LuFe2Si2 (I4/mmm): calculated and measured properties

Lattice constant a: calculated: DFT (r2SCAN) 3.906 Å; DFT (PBEsol) 3.866 Å | expt.: 3.875 Å (powder X-ray diffraction)
Lattice constant c: calculated: DFT (r2SCAN) 9.314 Å; DFT (PBEsol) 9.369 Å | expt.: 9.869 Å (powder X-ray diffraction)